Computed values

Calculations on cubic KTO with PET-OMat-S (machine-learned potential) (remark: without LO-TO splitting) yield a highest Γ-point phonon frequency of 507 cm^-1. As measured, it has a highest zone-centre phonon of 543 cm⁻¹ (powder, 300 K, infrared reflectivity).